Calculated properties

Crystal	Space group	Case	Theory	Result	observed
CaLa2GeO6	R-3, #148	-	HSE06 hybrid DFT	length of lattice vector a 5.788 Å; c lattice constant 13.55 Å; calculated density 6.163 g/cm³; average nearest-neighbor distance 2.036 Å	-
VPO5	P4/nmm, #129	-	HSE06+D3	length of lattice vector a 6.154 Å; c lattice constant 4.352 Å; calculated density 3.263 g/cm³; average nearest-neighbor distance 1.537 Å	-
CuBrI	Cmc21	at 4 GPa	rev-vdW-DF2	length of lattice vector a 3.684 Å; unit-cell edge length b 6.386 Å; c lattice constant 11.90 Å; calculated density 6.411 g/cm³; average nearest-neighbor distance 2.600 Å; mean distance d_avg of the 6 nearest atoms from the Cu site 2.627 Å	-
Fe2Si	P-3m1, #164	spins ferromagnetic	DFT (PBEsol)	length of lattice vector a 3.885 Å; c lattice constant 4.777 Å; calculated density 7.435 g/cm³; average nearest-neighbor distance 2.360 Å	Fe2Si (hexagonal, P-3m1): a = 4.052 Å; Fe2Si (phase not stated): density 7 g/cm³
TiCrP	P-62m	-	r2SCAN meta-GGA	length of lattice vector a 6.378 Å; c lattice constant 3.227 Å; calculated density 5.734 g/cm³; average nearest-neighbor distance 2.395 Å	a = 6.4, c = 3.29 Å (diffraction)
Sc6Co3AsP2	C2, #5	at 2.5 GPa	r2SCAN meta-GGA	length of lattice vector a 8.363 Å; unit-cell edge length b 9.729 Å; c lattice constant 5.198 Å; calculated density 4.928 g/cm³; average nearest-neighbor distance 2.505 Å; minimum first-shell coordination distance d_min of Sc 2.621 Å	-
ordered Cs2SeTe0.5S1.5	P1, #1	P1 order with 75% unlike pairs	HSE06 hybrid DFT	length of lattice vector a 6.997 Å; unit-cell edge length b 7.055 Å; c lattice constant 8.516 Å; calculated density 3.837 g/cm³; average nearest-neighbor distance 2.804 Å	-
VW2Si6	Immm, #71	-	r2SCAN meta-GGA	length of lattice vector a 3.189 Å; unit-cell edge length b 7.786 Å; c lattice constant 9.534 Å; calculated density 8.238 g/cm³; average nearest-neighbor distance 2.563 Å; minimum first-shell coordination distance d_min of V 2.564 Å	-
C10H6N4O4	Fmmm, #69	-	r²SCAN+D3(BJ)	length of lattice vector a 5.904 Å; unit-cell edge length b 8.938 Å; c lattice constant 17.12 Å; calculated density 1.810 g/cm³; average nearest-neighbor distance 1.178 Å	a = 6.117, b = 8.97, c = 17.25 Å (293 K, diffraction, on the paper's own axes)
Pb2ZrSnO6	P4/mmm	-	HSE06 hybrid DFT	length of lattice vector a 4.125 Å; c lattice constant 8.175 Å; calculated density 8.598 g/cm³; average nearest-neighbor distance 2.210 Å	-
W6PtRh	P4/mmm, #123	at 1.5 GPa	r2SCAN meta-GGA	length of lattice vector a 3.955 Å; c lattice constant 7.910 Å; calculated density 18.80 g/cm³; average nearest-neighbor distance 2.790 Å; minimum first-shell coordination distance d_min of Pt 2.797 Å; first-shell Pt bond distance (max.) 2.806 Å	-
B5AlN4P2	R3	+0.5% biaxial strain in the (0001) plane	HSE06 hybrid DFT	length of lattice vector a 4.958 Å; c lattice constant 15.07 Å; calculated density 3.091 g/cm³; average nearest-neighbor distance 1.627 Å; minimum first-shell coordination distance d_min of B 1.476 Å; first-shell B bond distance (max.) 1.694 Å	-
Mn2FePtNi8	Cm, #8	-1.6% biaxial strain in the (100) plane	DFT (PBEsol)	length of lattice vector a 8.816 Å; unit-cell edge length b 4.950 Å; c lattice constant 6.048 Å; calculated density 10.45 g/cm³; average nearest-neighbor distance 2.442 Å; minimum first-shell coordination distance d_min of Pt 2.475 Å	-
TaSn2PtS8	P2/m, #10	-1% biaxial strain in the (001) plane	r²SCAN+rVV10	length of lattice vector a 6.139 Å; unit-cell edge length b 3.550 Å; c lattice constant 11.70 Å; calculated density 5.665 g/cm³; average nearest-neighbor distance 2.487 Å; minimum first-shell coordination distance d_min of Sn 2.536 Å	-
YLu2TaO7	Cmcm, #63	+1.5% biaxial strain in the (001) plane	HSE06 hybrid DFT	length of lattice vector a 7.464 Å; unit-cell edge length b 10.53 Å; c lattice constant 7.342 Å; calculated density 8.422 g/cm³; average nearest-neighbor distance 2.087 Å; minimum first-shell coordination distance d_min of Y 2.296 Å	-
Ag2HgGeSe4	Pmn21, #31	-	r2SCAN meta-GGA	length of lattice vector a 8.243 Å; unit-cell edge length b 7.372 Å; c lattice constant 6.993 Å; calculated density 6.290 g/cm³; average nearest-neighbor distance 2.472 Å; minimum first-shell coordination distance d_min of Hg 2.649 Å	-